Computed values

| Crystal | Functional | Bulk modulus [GPa] | measured |
|---|---|---|---|
| L11 AgSbTe2 | DFT-PBEsol | 61 | AgSbTe2 (rocksalt (B1), disordered Ag/Sb, Fm-3m): bulk modulus = 45 GPa (powder, 300 K, high-pressure X-ray diffraction) |